DFT (PBE) run on TiRhCu2Al8 (space group P422, no. 89) finished: D(E) averaged from about 0.4 eV below to about 0.4 eV above E_F = 0.479 states/eV per atom
PET-OMat-S+D3(BJ) (machine-learned potential) run on Sn4GeS5Se5 (space group P3m1, no. 156), -1.5% biaxial strain parallel to (0001) finished: E_strain = 4.472 meV atom⁻¹, mean in-plane stress σ_∥ (positive = tensile) = -2.019 GPa
DFT (PBE) run on Hf2RhGa (space group Pmmm, no. 47) finished: D(E) averaged from about 0.2 eV below to about 0.2 eV above E_F = 0.831 states/eV per atom, mean carrier speed at the Fermi energy = 3.923 10⁵ m/s
DFT (PBE) run on NiSi2 (space group Fm-3m), +2.4% biaxial strain in the (001) plane, other dimensions held finished: mean distance to the closest neighbouring atom = 2.398 Å, minimum first-shell distance around Si = 2.398 Å, longest Si–X distance (X = first-shell neighbor) = 2.398 Å
PBE+D3(BJ) run on RbNaHI (space group P4mm), +1% uniaxial strain along [001] finished: E_strain = 0.167 meV atom⁻¹, σ (uniaxial, tension positive) = 0.275 GPa
DFT (PBE) run on Hf3Zr2S10 (space group C2/m, no. 12), +1% [010] uniaxial strain finished: calculated band gap = 0.81 eV
DFT-LDA run on MnFe5 (space group P-3m1, no. 164), -1.5% biaxial strain parallel to (0001) finished: magnetic moment = 1.76 μB per atom
MACE-MPA-0 (machine-learned potential) run on ZrRuN (space group Pmn21, no. 31) finished: Hill shear modulus = 47.52 GPa, polycrystalline Young's modulus (Hill) = 130.3 GPa, Poisson's ratio (Voigt–Reuss–Hill average) = 0.372, longitudinal sound velocity v_l (polycrystalline) = 5.207 km s⁻¹, transverse acoustic velocity v_T in polycrystalline form = 2.354 km s⁻¹, Θ_D (elastic) = 333.4 K
DFT (PBEsol) run on B2 cesium bromide finished: Poisson's ratio (Voigt–Reuss–Hill average) = 0.250, longitudinal sound velocity v_l (polycrystalline) = 2.484 km s⁻¹, transverse acoustic velocity v_T in polycrystalline form = 1.434 km s⁻¹, Θ_D (elastic) = 140.6 K; vs measured: Poisson's ratio 0.262 (polycrystal, 260 K, Hill average computed from single-crystal elastic constants), longitudinal speed of sound 2.491 km/s (CsCl type, single crystal, 286 K, Hill average of single-crystal constants, ultrasonic pulse), transverse speed of sound 1.408 km/s (CsCl type, single crystal, 298 K, Hill average of single-crystal constants, ultrasonic pulse), Debye temperature 145 K (single crystal)
DFT (PBE) run on BaNCTeCl (space group P21/m, no. 11) finished: static dielectric constant ε_0 = 8.4
SevenNet-0 (machine-learned potential) run on La2TiO5 (space group Pnma, no. 62), -2% biaxial strain parallel to (010) finished: average volume per atom = 15.4 Å3/atom; vs measured: unstrained La2TiO5 (Pnma): volume 15.46 Å³/atom (293 K, diffraction)
DFT (PBEsol) run on Cd3In (space group R-3m, no. 166) finished: average volume per atom = 22.2 Å3/atom
DFT-LDA run on cesium azide (CsN3) (space group P4/mmm, no. 123) (remark: without LO-TO splitting) finished: highest-frequency Γ mode without LO–TO splitting = 2152 cm⁻¹; vs measured: CsN3 (I4/mcm): highest zone-centre phonon 2022 cm⁻¹ (azide antisymmetric stretch (nu3), infrared active)
DFT (PBE) run on Pt2GeSi (space group Pmc21), -3% biaxial strain in the (001) plane finished: D(E) averaged from about 0.2 eV below to about 0.2 eV above E_F = 0.269 states/eV per atom, E_strain = 21.12 meV atom⁻¹, mean in-plane stress σ_∥ (positive = tensile) = -6.758 GPa
vdW-DF-C09 run on AsGaSe2Te (space group R3m) (remark: doubtful: it includes the strain energy of another functional's geometry) finished: ΔE_f = -0.21 eV atom⁻¹
DFT (PBEsol) run on BaCaSn2O6 (space group P4/mmm, no. 123) (remark: doubtful) finished: harmonic mean of the directional hole effective masses = 1.023 m0
GFN1-xTB (tight binding) run on InGa3O6 (space group Cm), +4.5% biaxial strain in the (001) plane finished: E_strain = 32.44 meV atom⁻¹, mean in-plane stress σ_∥ (positive = tensile) = 9.071 GPa
PBEsol+U run on CaPbHfTiO6 (space group P-42c, no. 112) (remark: doubtful) finished: m_e* = 1.26 m0
Stillinger-Weber (force field) run on Hg2STe (space group Cm) finished: average volume per atom = 29.0 Å3/atom
PBE+D3(BJ) run on Al5P3As2 (space group R3m, no. 160), +4.5% biaxial strain parallel to (0001) finished: m_e* = 0.35 m0
DFT (PBE) run on Cs2LiVP2 (space group Ibam, no. 72) finished: unit-cell parameter a = 6.119 Å, lattice constant b = 24.16 Å, unit-cell edge length c = 5.966 Å
PBE0@PBE run on Be4TeO7 (space group F-43m, no. 216), at a pressure of 12 GPa finished: calculated band gap = 4.51 eV
DFT (PBE) run on V3O4 (space group Fd-3m, no. 227) (remark: not the ground state) finished: magnetic moment = 0.30 μB per atom
Stillinger-Weber (force field) run on CdZn5STe5 (space group P3m1) finished: K_0 = 57 GPa